Computed values

BEEF-vdW run on PbHgSrBa (F-43m, #216) finished: mean atomic volume = 37.5 Å^3/atom
PET-OMAD-S (machine-learned potential) run on TiHf₂ScC₄ (P2/m, #10) finished: mean atomic volume = 11.7 Å^3/atom
rev-vdW-DF2 run on Li2RhGa (F-43m) finished: mean atomic volume = 13.4 Å^3/atom [observed: volume 13.72 Å³/atom (diffraction)]
rVV10 run on C₁₀H₈Cl₂F₂N₂Pt (P-1, #2), 1.5 GPa finished: mean atomic volume = 10.7 Å^3/atom [observed: C10H8Cl2F2N2Pt (P-1) at ambient pressure: volume 11.95 Å³/atom (150 K, diffraction)]
CHGNet 0.3.0+D3(BJ) (machine-learned potential) run on TiSHCl (R3m) finished: mean atomic volume = 14.7 Å^3/atom
r2SCAN+D3(BJ) run on AlPbTe3 (P-31m) finished: mean atomic volume = 31.5 Å^3/atom
EAM (force field) run on Ni₄Co₃Fe (Immm, #71), +1.6% equibiaxial strain in (100) finished: mean atomic volume = 11.2 Å^3/atom
vdW-DF2 run on CdO (P6₃mc, #186) finished: mean atomic volume = 17.7 Å^3/atom [observed: CdO (Fm-3m): volume 12.94 Å³/atom (diffraction)]